Computed values

formula & space group & case & theory & result & measured \\
\hline
MgV$_2$O$_5$ & No. 63 & - & r²SCAN & length of lattice vector a 3.668 Å; b 10.01 Å; unit-cell parameter c 10.99 Å; crystal density 3.393 g/cm3; nearest-neighbor distance averaged over all atoms 1.804 Å; minimum distance from Mg to its nearest neighbors 2.023 Å & a = 3.692 Å (X-ray diffraction, on the paper's own axes) \\
HfTiV$_2$Si$_4$ & No. 47 & - & PBEsol+DMFT & largest local d moment surviving at long times in the paramagnet 0.351 μ_B; largest instantaneous d-shell magnetic moment 1.866 μ_B; quasiparticle mass renormalization 1.257 & - \\
Ga$_5$Al$_3$As$_8$ & No. 8 & pressurized to 8 GPa & LDA & atomic volume 20.4 Å³ per atom & - \\
BaSrAu2Sn & Cm & - & PET-MAD-S 1.6 (machine-learned potential) & v$_t$ (polycrystal) 1.407 km s⁻¹; Debye temperature Θ$_D$ from the average sound velocity 153.2 K & - \\